First-principles data

Task: estimate the r2SCAN+rVV10 result for the (110) cubic ZrNF surface [F-43m, cubic] (9.1 Å film).
Answer: calculated smallest direct gap 3.477 eV

Q: What does LDA give for the (010) γ-Y2Si2O7 surface [P2_1/c, monoclinic] (10.8 Å film)?
A: The calculated smallest direct gap is 4.010 eV.

Task: estimate the rSCAN result for loellingite FeAs2.
Answer: calculated smallest direct gap 0.703 eV

Task: estimate the PBE result for rhombohedral Cd2HgZn2S5 [R3m, rhombohedral].
Answer: calculated smallest direct gap 0.599 eV

Q: What does PBE0@PBE give for rhombohedral BaMgC2O6 [R-3m, rhombohedral]?
A: The calculated smallest direct gap is 7.068 eV.

Task: estimate the PBE0@PBE result for monoclinic Ga2AlNP2 [Cm, monoclinic].
Answer: calculated smallest direct gap 1.865 eV

Q: What does HSE06 give for orthorhombic GaAl2PAs2 [Imm2, orthorhombic]?
A: The calculated smallest direct gap is 2.408 eV.

Task: estimate the PBE0@PBE result for the (10-10) surface of NaSrAs [P-62m] (13.5 Å film).
Answer: calculated smallest direct gap 1.692 eV

Task: estimate the PBEsol+D3 result for an atomically thin sheet of PbFCl-type BiOBr (2 layers).
Answer: calculated smallest direct gap 2.414 eV
Measurements on bulk BiOBr (P4/nmm) find a smallest direct gap of 3.0 eV (293 K, optical absorption).

Q: What does PBEsol give for rhombohedral MgZnO2 [R-3m, rhombohedral]?
A: The calculated smallest direct gap is 2.903 eV.
In experiments on MgZnO2 (alloy, P63mc), the band gap is 4.5 eV (film).

Task: estimate the HSE06@PBE result for a sheet of alpha-GeSe [Pnma] (2 layers).
Answer: calculated smallest direct gap 1.470 eV
Measurements on GeSe (Pnma) find a smallest direct gap of 1.52 eV (nanostructure, 4 layers, diffuse reflectance).

Q: What does HSEsol give for the (100) surface of tetragonal InTe [I4/mcm] (12.9 Å film)?
A: The calculated smallest direct gap is 0.715 eV.
In the lab, bulk InTe (I4/mcm) shows a band gap of 0.22 eV (polycrystal, optical absorption).

Task: estimate the HSE06@PBE result for the (010) orthorhombic Ta2O5 surface [Cmmm, orthorhombic] (6.5 Å film).
Answer: calculated smallest direct gap 4.813 eV
In experiments on bulk Ta2O5 (Amm2), the band gap is 4.0 eV (powder, diffuse reflectance).

Q: What does LDA give for an atomically thin sheet of α-SnO [P4/nmm, tetragonal] (1 layer)?
A: The calculated smallest direct gap is 3.175 eV.
In the lab, bulk SnO (P4/nmm) shows a smallest direct gap of 2.27 eV.

Q: What does HSE06@PBE give for monoclinic WMoS4 [Cm, monoclinic]?
A: The calculated smallest direct gap is 2.117 eV.
In the lab, Mo0.5W0.5S2 (alloy, P63/mmc) shows a smallest direct gap of 1.86 eV (300 K, A exciton transition energy, exciton binding not added).

Q: What does PBEsol give for the (110) tetragonal CuAlTe2 surface [I-42d, tetragonal] (4.2 Å film)?
A: The calculated smallest direct gap is 1.803 eV.
Measurements on bulk CuAlTe2 (I-42d) find a band gap of 2.06 eV (approximate).